First-principles data

At the derived from a Pourbaix diagram (r2SCAN, with tabulated energies of ions and oxides) level, orthorhombic CoTe2 shows a highest energy above the Pourbaix hull per Co atom at pH 0 for potentials from −0.2 to 0.2 V of 0.89 eV.